DFT results

We ran rVV10 on C6H4BCl3N2S (C2/m) and found that its heat of formation is -0.30 eV per atom.
We ran MACE-MPA-0 (machine-learned potential) on ReHf$_2$S$_3$Se$_3$ (Cm) (remark: doubtful: it includes the strain energy of another functional's geometry) and found that its heat of formation is -0.95 eV per atom.
When CuYO$_3$ (R-3c) is calculated with DFT (r2SCAN), the heat of formation is -2.25 eV per atom.
When Al$_2$Bi$_2$BaO$_7$ (R32) is calculated with DFT (r2SCAN), the heat of formation is -2.47 eV per atom.
When MgHg2SSe2 (Cmc21) is calculated with DFT (PBEsol), the heat of formation is -0.55 eV per atom.
When W$_2$MoSe$_3$Te$_3$ (P3m1) is calculated with DFT (r2SCAN) (remark: doubtful: it includes the strain energy of another functional's geometry), the heat of formation is -0.16 eV per atom.
We ran PET-OMAD-S (machine-learned potential) on ScYCSe (P6$_3$mc) and found that its heat of formation is -1.21 eV per atom.
We ran r2SCAN+D3(BJ)-ATM on C$_{16}$H$_{12}$Se$_2$ (P2$_1$) and found that its heat of formation is -0.02 eV per atom.
We ran r2SCAN+SOC on Sn$_3$La$_4$ (R-3) and found that its heat of formation is -0.89 eV per atom.
We ran MACE-MPA-0 (machine-learned potential) on ZnSc$_3$ (Pm-3m) and found that its heat of formation is -0.10 eV per atom.
When Ni$_3$Fe$_7$ (C2/m) is calculated with DFT (LDA) (remark: doubtful: it includes the strain energy of another functional's geometry), the heat of formation is 0.05 eV per atom.
When In$_4$B$_2$P$_5$As (P3m1) is calculated with SevenNet-0+D3(BJ) (machine-learned potential), the heat of formation is 0.15 eV per atom.
We ran DFT (r2SCAN) on Fe$_2$Ba$_2$LiN$_3$ (C2/c) and found that its heat of formation is -0.69 eV per atom.
When Ga$_2$Os$_2$LaC (P4/mmm) is calculated with r2SCAN+SOC, the heat of formation is -0.33 eV per atom.
When Ti4SeS3Te4 (Cm) is calculated with SevenNet-l3i5 (machine-learned potential) (remark: doubtful: it includes the strain energy of another functional's geometry), the heat of formation is -0.98 eV per atom.
When α-magnesium diphosphate (P2$_1$/c) is calculated with DFT (PBEsol), the heat of formation is -2.62 eV per atom.
We ran DFT (PBEsol) on CaGaNO (Pca21) and found that its heat of formation is -1.67 eV per atom.
We ran vdW-DF-C09 on Ag$_5$SbSe$_4$ (C2/m) (remark: doubtful: it includes the strain energy of another functional's geometry) and found that its heat of formation is 0.03 eV per atom.
We ran DFT (LDA) on Ni$_2$PdCo$_3$ (P2/m) (remark: doubtful: it includes the strain energy of another functional's geometry) and found that its heat of formation is 0.11 eV per atom.
We ran MS0 on GaNi$_2$W (P4/mmm) and found that its heat of formation is -0.17 eV per atom.
We ran MACE-MPA-0 (machine-learned potential) on WV (Pm-3m) and found that its heat of formation is -0.08 eV per atom.
When TiMnFe2Ir2Al2 (P-4m2) is calculated with mBEEF (remark: doubtful: it includes the strain energy of another functional's geometry), the heat of formation is -0.60 eV per atom.
When Pt3Al (Cmmm) is calculated with DFT (LDA), the heat of formation is -0.61 eV per atom. In experiments on Pt3Al (P4/mbm), the formation enthalpy is -280 kJ/mol (quoted from the de Boer 1988 and Pretorius 1991 compilations).
We ran DFT (PBEsol) on potassium carbodiimide (I4/mmm) and found that its heat of formation is -0.49 eV per atom.